First-principles data

Q: What does LDA give for NbReS2Se2 in P-6m2 (-1.5% biaxial strain in the (0001) plane)?
A: The calculated VBM–CBM gap is 0.00 eV.

Task: estimate the r2SCAN result for MnCu₂Ti₂F₁₄ in Cm.
Answer: magnetization M 0.26 Bohr magnetons per atom

Task: estimate the PBE result for diamond-cubic Ge in Fd-3m.
Answer: volume 23.9 Å³ per atom
As measured, Ge (Fd-3m) has a volume of 22.64 Å³/atom (298 K, diffraction).

Q: What does PBEsol give for CoPdNi₂ in C2/m?
A: The volume is 11.6 Å³ per atom.

Q: What does HSE06 give for Al₃BP₂As₂ in Pmm2?
A: The calculated VBM–CBM gap is 1.44 eV.

Q: What does MACE-MPA-0 (machine-learned potential) give for LuInGa₂O₆ in R3?
A: The G_VRH is 67.46 GPa, the Young's modulus (Voigt–Reuss–Hill average) is 176.6 GPa, the elastic stiffness c11 is 284.1 GPa, the elastic stiffness c12 is 144.3 GPa, the elastic stiffness c13 is 89.35 GPa and the elastic stiffness c33 is 208.8 GPa.

Q: What does PBEsol give for LiAgGa₂S₄ in I4̄2m ((001) in-plane biaxial strain of +1.2%)?
A: The energy difference ΔE with respect to the unstrained lattice is 1.424 meV per atom and the mean in-plane normal stress in the tension-positive convention is 0.972 GPa.

Q: What does PW91 give for NaP in P4/mmm?
A: The N(E) within ~0.2 eV of E_F is 0.266 states/eV per atom.

Task: estimate the BLYP result for Co₅Ag₆Au in P3m1 (remark: doubtful: it includes the strain energy of another functional's geometry).
Answer: ΔH_f 0.29 eV/atom

Q: What does PBE give for Ni6MnO8 in R-3m (-0.5% biaxial strain in the (0001) plane)?
A: The strain perpendicular to the (0001) plane is 0.527 %.

Task: estimate the PBEsol result for In2GaAlP4 in Cm (-1% biaxial strain in the (001) plane) (remark: doubtful).
Answer: average electronic part of the relative permittivity 10.22 and long-wavelength index of refraction (isotropic average) 3.196

Q: What does PBE+D3(BJ) give for Ga4Al4P7As in P3m1 (-1% uniaxial strain along [0001]) (remark: doubtful)?
A: The m_e* is 0.33 m_0.